Calculated properties

Compound; Space group; System; Theory; Remark; Result; measured
tantalum phosphide; P6̄m2; in the MoP lattice; r2SCAN; -; lowest q = 0 optical phonon frequency ν_opt (minus sign if imaginary) 405.3 cm⁻¹; -
BP; P63/mmc; -; optB88-vdW; without LO-TO splitting; ω_max(Γ) 965 cm⁻¹; BP (zinc blende, F-43m): highest zone-centre phonon = 794 cm⁻¹ (300 K, Raman scattering)
Ge₇C; Pmn2₁; -; r2SCAN; -; bulk modulus 82 GPa; -
tetragonal K2SnCl6; P4/mnc; +3% uniaxial strain along [001]; r2SCAN; -; mean transverse normal strain -0.977 %; -